With PBEsol, we obtain for a (1 1 0) slab of rock-salt barium telluride (14.7 Å film) an average nearest-neighbour interatomic distance of 3.394 Å, a separation of the film's two opposite outermost atomic planes of 12.27 Å and a shortest interatomic distance d<sub>min</sub> of 3.345 Å.
With PBEsol, we obtain for hexagonal La2O3 (space group P-3m1) a mean atomic volume of 16.0 A^3/atom. In the lab, La2O3 (Ia-3) shows a volume of 18.62 Å³/atom (diffraction).
Calculations on rhombohedral Cd4SSeTe2 (11-20) (space group #160) (film thickness 11.0 Å) with r2SCAN yield an E<sub>vac</sub> − E<sub>CBM</sub> of 4.09 eV.
Calculations on a neutral Al-on-Sb antisite defect (Al<sub>Sb</sub>) (site 4 of 6) in Al<sub>4</sub>GaInSb<sub>6</sub> (space group P3m1, trigonal) (36-atom cell, from the pure elements) with PET-OMat-S (machine-learned potential) yield a formation energy of 1.61 eV.
With rev-vdW-DF2, we obtain for a 2D sheet of 2H-molybdenum ditelluride (1 layer) an average nearest-neighbour interatomic distance of 2.727 Å, a separation of the outermost nuclei along the surface normal of 3.622 Å and an a of 3.532 Å.
Calculations on a neutral Sn-on-S antisite (next to 3 Sn) in HfSn3S8 (space group R-3m) (24-atom cell, from the pure elements) with PBEsol yield a formation energy of 0.61 eV.
Calculations on a (1 1 0) slab of AgAl<sub>2</sub>Cu (space group P4mm, tetragonal) (6.0 Å film) with PBEsol yield an average nearest-neighbour interatomic distance of 2.630 Å, a separation of the film's two opposite outermost atomic planes of 4.343 Å and a shortest interatomic distance d<sub>min</sub> of 2.444 Å.
Calculations on Sb on the Si site (Sb<sub>Si</sub>) in Ge<sub>3</sub>Ir<sub>4</sub>Si (space group R3, rhombohedral) (1 in 4) with PET-OMat-S (machine-learned potential) yield a substitution energy of 1.39 eV.
Calculations on a 2D sheet of Ga<sub>2</sub>SeTe (space group R3m, rhombohedral) (3 layers) with HSE06@PBE (remark: doubtful) yield an E<sub>vac</sub> − E<sub>VBM</sub> of 4.76 eV.
With LDA, we obtain for a (11-20) slab of CdS<sub>2</sub>Zn (space group P3m1, trigonal) (3.9 Å film) an E<sub>vac</sub> − E<sub>VBM</sub> of 6.35 eV.
With PBEsol, we obtain for Hf on the Y site (Hf<sub>Y</sub>) in LiNaS<sub>4</sub>Y<sub>2</sub> (space group C2/m, monoclinic) (25% Hf) a calculated largest eigenvalue gap in the neighborhood of the Fermi level of 1.679 eV and a calculated E<sub>gap</sub> (HOMO-LUMO) of 0.000 eV.
Calculations on a sheet of BiSbSeTe2 (space group R3m) (1 layer) with PBE+D3(BJ) (remark: doubtful) yield an E<sub>vac</sub> − E<sub>VBM</sub> of 5.13 eV.
With vdW-DF, we obtain for La<sub>3</sub>Se<sub>4</sub>Y (space group Pm-3m, cubic) a density of states N(E) averaged over approximately E<sub>F</sub> ± 0.4 eV of 0.659 states/eV per atom, a maximum phonon frequency at Γ (simulation cell) of 171.9 cm-1 and an excess enthalpy over a mechanical mixture of Fm-3m LaSe and Fm-3m YSe of 31.02 meV/atom.
With PET-OMat-S+D3(BJ) (machine-learned potential), we obtain for Al2GaAs3 (space group Cc) a Voigt–Reuss–Hill shear modulus of 39.71 GPa, a VRH-averaged elastic modulus E of 100.4 GPa, a maximum phonon frequency at Γ (simulation cell) of 361.4 cm-1, a Poisson's ratio ν<sub>H</sub> in the Hill approximation of 0.264, an estimated Vickers hardness (empirical correlation) of 5.997 GPa and a longitudinal sound velocity v<sub>l</sub> (polycrystalline) of 5.417 km/s.
With PBE, we obtain for rhombohedral In2GaAlSb4 (11-20) (space group #160) (film thickness 6.8 Å) an E<sub>vac</sub> − E<sub>VBM</sub> of 4.69 eV.
With r2SCAN, we obtain for a (1 1 0) slab of 3C-silicon carbide (12.4 Å film, hydrogen-capped) an E<sub>vac</sub> − E<sub>VBM</sub> of 5.26 eV.